Calculated properties

ordered Ga0.75Al0.25As (space group P-4m2), Hg atom occupying a Ga lattice site (site 2 of 2), +1% (001) epitaxial strain, dopant fraction 1/12 by r2SCAN+rVV10 => theoretical widest gap near the Fermi level 0.865 eV, theoretical gap between filled and empty levels 0.000 eV; vs expt.: Ga0.75Al0.25As (alloy, F-43m): band gap = 1.81 eV (film, 300 K, direct, reflectivity)
ZnS (space group Cm) by r2SCAN meta-GGA => theoretical widest gap near the Fermi level 2.825 eV, theoretical gap between filled and empty levels 2.825 eV; vs expt.: ZnS (sphalerite, F-43m): band gap = 3.54 eV (298 K)
MgZn3S4 (space group Pmm2), under +3% of biaxial strain in the (001) plane by r2SCAN meta-GGA => theoretical widest gap near the Fermi level 2.648 eV, theoretical gap between filled and empty levels 2.648 eV; vs expt.: Zn0.75Mg0.25S (alloy, P63mc): band gap = 3.95 eV (film, 300 K, optical transmission)
MnRh2O4 (space group Fd-3m) by DFT (PBEsol) => theoretical widest gap near the Fermi level 0.600 eV, theoretical gap between filled and empty levels 0.600 eV
BiSbSeTe2, freestanding sheet by rVV10 => theoretical widest gap near the Fermi level 0.676 eV, theoretical gap between filled and empty levels 0.676 eV
orthorhombic tridymite (SiO2) (space group C2221) by HSE06@PBE => theoretical widest gap near the Fermi level 7.341 eV, theoretical gap between filled and empty levels 7.341 eV; vs expt.: SiO2 (phase not stated): band gap = 9.0 eV (indirect)
SnSi4Ge5 (space group Cm), B substituting for Si (site 1 of 4), 1 in 12 by GFN1-xTB (tight binding) => theoretical widest gap near the Fermi level 0.263 eV, theoretical gap between filled and empty levels 0.000 eV
Li2TaNbO6 (space group R3), Mo substituting for Ta, 1 in 4 by DFT (PBEsol) => theoretical widest gap near the Fermi level 2.533 eV, theoretical gap between filled and empty levels 0.000 eV
Hg3Bi2S2Cl8 (space group C2/m), Pb atom occupying a Bi lattice site, 16.7% Pb substitution by HSE06@PBE => theoretical widest gap near the Fermi level 3.176 eV, theoretical gap between filled and empty levels 0.652 eV, net spin moment of the cell 1 μB, largest spin moment on one atom 0.158 μB; vs expt.: undoped Hg3Bi2S2Cl8 (C2/m): band gap = 3.26 eV (optical measurement)
Li6SbBi (space group R-3m), Te atom occupying a Bi lattice site, -0.5% equibiaxial strain in (0001) ∥ cubic {111}, replacing 1 in every 4 by HSE06 hybrid DFT (remark: doubtful) => theoretical widest gap near the Fermi level 0.907 eV, net spin moment of the cell 0.250 μB, largest spin moment on one atom 0.009 μB
BaPbF6 (space group R-3m), neutral F interstitial, under +1.6% of biaxial strain in the (0001) plane, 24-atom cell by HSE06@PBE => theoretical widest gap near the Fermi level 4.308 eV, theoretical gap between filled and empty levels 1.374 eV, net spin moment of the cell 1 μB, largest spin moment on one atom 0.292 μB
Sc3InAlN5 (space group Cm), O substituting for N (next to 1 In and 5 Sc), 1 in 15 by r2SCAN meta-GGA => theoretical widest gap near the Fermi level 1.417 eV, theoretical gap between filled and empty levels 0.000 eV
Pb2ZrTiO6 (space group Amm2), neutral O vacancy (next to 2 Zr), 30-atom simulation cell by DFT (PBEsol) => theoretical widest gap near the Fermi level 0.922 eV, theoretical gap between filled and empty levels 0.513 eV
HfSnO4 (space group Pmma) by PBE0 => theoretical widest gap near the Fermi level 5.415 eV, theoretical gap between filled and empty levels 5.415 eV
NaBiTe2 (space group R-3m) by PBE+D3(BJ) => theoretical widest gap near the Fermi level 1.131 eV, theoretical gap between filled and empty levels 1.131 eV
HfZrSi2O8 (space group I-4m2), neutral O vacancy (site 2 of 2), 36-atom simulation cell by HSE06@PBE => theoretical widest gap near the Fermi level 4.189 eV, theoretical gap between filled and empty levels 4.189 eV
CdZnSeTe (space group P3m1) by BLYP => theoretical widest gap near the Fermi level 0.237 eV, theoretical gap between filled and empty levels 0.237 eV
Pb2HfTiO6 (space group P4mm) by HSE06 hybrid DFT (remark: doubtful: the step to a band edge, which was taken from another method's bands, may not hold here) => theoretical widest gap near the Fermi level 3.599 eV, theoretical gap between filled and empty levels 3.599 eV
Pb2TiSnO6 (space group I4mm), F atom occupying an O lattice site (next to 1 Sn), 16.7% F substitution by HSE06 hybrid DFT => theoretical widest gap near the Fermi level 1.703 eV, theoretical gap between filled and empty levels 1.266 eV, net spin moment of the cell 1 μB, largest spin moment on one atom 0.342 μB
ScGe2SbTe5 (space group P3m1), Cl atom occupying a Te lattice site (next to 6 Ge), 20% Cl substitution by r2SCAN+rVV10 => theoretical widest gap near the Fermi level 0.575 eV, theoretical gap between filled and empty levels 0.000 eV
NaLaOSe (space group R3m), neutral Se vacancy, 28-atom cell by HSE06@PBE => theoretical widest gap near the Fermi level 1.715 eV, theoretical gap between filled and empty levels 1.508 eV
Na2Cu4S3 (space group C2/m), neutral antisite Cu on the Na sublattice (13-fold site), 36-atom simulation cell by r2SCANh (remark: doubtful) => theoretical widest gap near the Fermi level 0.371 eV, theoretical gap between filled and empty levels 0.371 eV
Cr2F5 (space group C2/c), neutral Cu interstitial, 28-atom simulation cell by HSEsol => theoretical widest gap near the Fermi level 1.820 eV, theoretical gap between filled and empty levels 0.256 eV, net spin moment of the cell 29 μB, largest spin moment on one atom 3.088 μB
CaCu2SnSe4 (space group I-4) by PW91 => theoretical widest gap near the Fermi level 0.254 eV, theoretical gap between filled and empty levels 0.157 eV
Ga2AlAsSb2 (space group Imm2), neutral antisite As on the Sb sublattice (next to 4 Ga), 30-atom simulation cell by HSE06@PBE => theoretical widest gap near the Fermi level 0.957 eV, theoretical gap between filled and empty levels 0.957 eV
ordered In0.6Ga0.4N (space group Cm), Pb atom occupying an In lattice site (site 1 of 3), 1 of 9 replaced by mBJ (remark: doubtful) => theoretical widest gap near the Fermi level 0.844 eV
SnSi3 (space group P-4m2) by HSE06@PBE => theoretical widest gap near the Fermi level 0.715 eV, theoretical gap between filled and empty levels 0.715 eV
ordered GaSe0.5S0.5 (space group P-6m2) by HSE03 => theoretical widest gap near the Fermi level 1.718 eV, theoretical gap between filled and empty levels 1.718 eV
ordered Al0.25In0.75N (space group P-43m) by DFT (PBEsol) => theoretical widest gap near the Fermi level 0.470 eV, theoretical gap between filled and empty levels 0.470 eV
SnSSe, freestanding sheet by r2SCAN meta-GGA => theoretical widest gap near the Fermi level 1.210 eV, theoretical gap between filled and empty levels 1.210 eV
InGaAl2N4 (space group P-42m), neutral antisite In on the Al sublattice, 32-atom simulation cell by HSE06@PBE => theoretical widest gap near the Fermi level 2.705 eV, theoretical gap between filled and empty levels 2.705 eV
calcite-type ScBO3 (space group R-3c), Ni atom occupying a B lattice site, 1 of 8 replaced by DFT (PBEsol) => theoretical widest gap near the Fermi level 2.546 eV, theoretical gap between filled and empty levels 0.000 eV